formula & space group & case & theory & calculated direct gap E_g,dir [eV] & expt. \\
\hline
GeSb2Te4 (GST124) & R3m & two-dimensional crystal, 1 layer & HSEsol & 0.714 & - \\
ScInN2 & P4/mmm & - & PBE & 0.975 & - \\
2H-zinc sulfide & - & - & PBE0@PBE & 4.210 & band gap = 3.91 eV (2H, 2 K, gap at Gamma) \\
β-copper(I) tetraiodomercurate(II) & I-42m & (101) surface, 16.7 Å film & HSE06 & 1.916 & Cu2HgI4 (I-42m): band gap = 1.96 eV (film, optical measurement) \\
germanium disulfide-II & - & (110) surface, 13.8 Å film & HSE06@PBE & 3.108 & - \\
BiSbTe3 & C2/m & sheet, 2 layers & HSE06 & 0.768 & - \\
GaInSSe & R3m & two-dimensional crystal, 4 layers & PBE+D3(BJ) & 0.488 & - \\
alpha-HAlO2 & - & - & HSE06@PBE & 7.876 & - \\